DFT-r2SCAN predicts that Sr2InSbO6 (Fm-3m) has a volume per atom of 13.5 Å3/atom.

r2SCAN+U predicts that Bi$_{2}$MnTiO$_{6}$ (R3, no. 146) has a volume per atom of 13.2 Å3/atom.

DFT-r2SCAN gives Y2Ni6Ge3 (P-62m) a volume per atom of 15.1 Å3/atom.

r2SCAN+rVV10 predicts that RbAg2AsCl8 (P-1) has a volume per atom of 25.4 Å3/atom.

In the lab, C20H18O8 (P-1) shows a volume of 9.55 Å³/atom (200 K, diffraction). r2SCAN+rVV10 predicts that C$_{20}$H$_{18}$O$_{8}$ (P$\bar{1}$, no. 2) has a volume per atom of 8.7 Å3/atom.

r2SCAN+rVV10 gives Cs2AgGdCl6 (Fm-3m) a volume per atom of 30.4 Å3/atom.

DFT-r2SCAN gives Tl$_{3}$LaO$_{6}$ (P2$_{1}$/m, no. 11) a volume per atom of 14.4 Å3/atom.

DFT-r2SCAN gives Sr$_{5}$In$_{4}$ (C2/m, no. 12) a volume per atom of 37.5 Å3/atom.